Computed values

## trigonal Te (P3_121, trigonal), (0001) facet, 11.9 Å film
PBEsol+D3 results
IP: 5.23 eV
expt.: Te (P3121): ionisation energy 4.9 eV (photoemission threshold)

## indium aluminum phosphide In2AlP3 (P3m1, trigonal), (11-20) facet, 8.1 Å film
PBE results
IP: 5.42 eV

## CuPt-ordered InAlP2 (R3m), (11-20) surface, 4.0 Å film
PBEsol results
IP: 5.74 eV

## monoclinic Ga2O3, (100) facet, 18.2 Å film
PW91 results
IP: 7.10 eV

## 3R-MoSSe, isolated sheet, 1 layer
rev-vdW-DF2 results
remark: doubtful
IP: 5.29 eV

## 1T-PtSe2, isolated sheet, 3 layers
optB88-vdW results
IP: 5.09 eV

## w-BN (P63mc), (10-10) surface, 6.6 Å film
HSE06@PBE results
IP: 6.57 eV

## zircon-type BNbO4, (110) facet, 6.7 Å film
PBE results
IP: 7.84 eV

## hafnium tin oxide HfSnO4 (Cmmm, orthorhombic), (010) facet, 6.9 Å film
PBE results
IP: 7.53 eV

## HfSe2, sheet
PBEsol results
IP: 5.46 eV

## MoSeTe (P6_3mc, hexagonal), isolated sheet, 1 layer
MS2 results
remark: doubtful
IP: 5.66 eV

## tin zinc sulfide SnZnS2, isolated sheet
PBE+D3(BJ) results
remark: doubtful
IP: 5.85 eV

## indium gallium arsenide InGa5As6 (P31m, trigonal), (10-10) facet, 12.1 Å film
HSE06@PBE results
IP: 5.41 eV

## CaBGeP, slab cut parallel to the (100) plane, about 8 Å thick (on the ordered crystal's own axes), with Zr for the outermost Ge
PBE results
IP: 3.24 eV

## wurtzite InSb, (10-10) facet, 4.0 Å film
HSE06 results
IP: 5.23 eV
expt.: InSb (F-43m): ionisation energy 4.77 eV (photothreshold)

## ordered MoS1.5Se0.5 (P2/m, monoclinic), isolated sheet, 1 layer
PBE+D3(BJ) results
remark: doubtful
IP: 5.50 eV

## Al3PAs2 (Imm2, orthorhombic), (010) facet, 6.0 Å film
PBE results
IP: 5.55 eV

## HgZn4S5 (R3m), (11-20) surface, 3.8 Å film
PBEsol+D3(BJ) results
IP: 6.10 eV

## CuInTe2 (P-4m2), sheet, 3 layers
PBEsol+D3(BJ) results
IP: 4.21 eV

## ordered WSe0.5Te1.5 (C2/m, monoclinic), isolated sheet, 1 layer
LDA results
remark: doubtful
IP: 5.30 eV

## rock-salt AgCl (Fm-3m, cubic), (110) facet, 9.6 Å film
PBEsol results
IP: 5.46 eV
expt.: AgCl (Fm-3m): ionisation energy 6 eV (photoemission threshold)

## BiSbSeTe2 (P2/m, monoclinic), isolated sheet, 1 layer
PBE+D3(BJ) results
IP: 5.09 eV

## cadmium telluride CdTe, (110) facet, 7.0 Å film
HSE06 results
IP: 5.71 eV
expt.: ionisation energy 5.8 eV ((110) face)

## ordered W0.5Mo0.5S2, isolated sheet
TPSS results
IP: 5.85 eV

## cadmium tin oxide CdSn5O6 (Pmm2, orthorhombic), isolated sheet, 1 layer
rVV10 results
remark: doubtful
IP: 4.95 eV

## cadmium oxide CdO, slab cut parallel to the (110) plane, about 14 Å thick
PBE results
IP: 5.67 eV

## HfSiO4 (Pmn2_1, orthorhombic), (100) facet, 4.5 Å film
HSE06@PBE results
IP: 7.69 eV

## alpha-alane (AlH3), (11-20) facet, 9.0 Å film
PBE results
IP: 6.60 eV

## theta-Al2O3, (100) facet, 11.5 Å film
PBEsol results
IP: 6.98 eV

## ferroelectric LiNbO3 (R3c), (11-20) surface, 5.1 Å film
AM05 results
IP: 6.10 eV

## KCaCO3F (P-6m2, hexagonal), (11-20) facet, 7.7 Å film
vdW-DF2 results
IP: 5.89 eV

## Zn2SeTe (P3m1), (11-20) surface, 8.4 Å film
TPSS results
IP: 5.59 eV